First-principles data

MoVTaO<sub>8</sub> (Cm), -1% uniaxial strain along [001] by r2SCAN+rVV10 => computed band gap 1.40 eV
TiSiO<sub>4</sub> (Cmmm), +0.75% biaxial strain in the (001) plane by PBEsol => computed band gap 1.05 eV
HfSrPb<sub>2</sub>O<sub>6</sub> (Fm-3m), on the lattice of Pb2SrIrO6 by revPBE => computed band gap 0.00 eV
Al<sub>2</sub>AsSb (P3m1) by PBE => computed band gap 0.44 eV
Al<sub>2</sub>InScN<sub>4</sub> (I-4) by LAK => computed band gap 3.22 eV
Hf<sub>2</sub>SSe<sub>3</sub> (P-3m1) by HSE06@PBE => computed band gap 1.02 eV; vs expt.: Hf2SSe3 (alloy, P-3m1): band gap = 1.35 eV (300 K, optical absorption edge)
MgSn2CoO4 (Pm) by PBEsol => computed band gap 0.00 eV
antifluorite Li<sub>2</sub>S, +2.4% biaxial strain in the (110) plane by GW (G0W0@LDA) => computed band gap 5.05 eV
CuMg<sub>2</sub> (Fddd), +1% uniaxial strain along [010] by LDA => computed band gap 0.00 eV; vs expt.: unstrained CuMg2 (Fddd): band gap = 0 eV (metallic, no gap)
rock-salt TiN, +1.5% uniaxial strain along [001] by PBE => computed band gap 0.00 eV; vs expt.: unstrained TiN (rock-salt (B1), Fm-3m): band gap = 0 eV (a metal, no gap)
Zn<sub>4</sub>GeSiO<sub>8</sub> (I-4) by PW91 => computed band gap 2.24 eV
Li<sub>3</sub>TlSe<sub>2</sub> (Cmme) by HSE03 => computed band gap 0.50 eV
SnTiBa<sub>2</sub>O<sub>6</sub> (P4/mmm) by PBE => computed band gap 1.90 eV
cassiterite (SnO<sub>2</sub>), +2% biaxial strain in the (001) plane, other dimensions held by PBE0@PBE => computed band gap 3.15 eV; vs expt.: unstrained SnO2 (P42/mnm): band gap = 3.5 eV (approximate)
LuBaLiTeO<sub>6</sub> (F-43m), on the lattice of LiBaPrTeO6 by HSE03 => computed band gap 4.00 eV
Ga<sub>3</sub>InSe<sub>4</sub> (P3m1) by PBE0 => computed band gap 2.05 eV
Hf<sub>2</sub>FeLiO<sub>6</sub> (Amm2) by HSE06 (remark: not the ground state) => computed band gap 2.58 eV
AlGaAs<sub>2</sub> (R3m), -2.4% biaxial strain in the (0001) plane by GW (G0W0@PBE) => computed band gap 1.67 eV
PtNbS<sub>2</sub>Se<sub>2</sub>, 2D sheet by PBEsol => computed band gap 0.00 eV
Hf2Ti2VN5 (I4/mmm), at 4 GPa by PBEsol => computed band gap 0.00 eV
SnGe<sub>2</sub>Te<sub>3</sub> (P-3m1), +4.5% uniaxial strain along [11-20] by PBE => computed band gap 0.00 eV
Mg3Sb2P4 (P-43m) by r2SCAN => computed band gap 0.00 eV
SiGe (R-3m) by PBE => computed band gap 0.40 eV; vs expt.: Si0.5Ge0.5 (alloy, amorphous): optical gap = 1.43 eV (film, hydrogenated a-Si,Ge:H, about 50 at.% Ge, magnetron sputtered, Tauc plot)
Zn<sub>3</sub>Mg<sub>5</sub>S<sub>4</sub>Se<sub>4</sub> (Cm) by HSE06+D3(BJ) => computed band gap 3.04 eV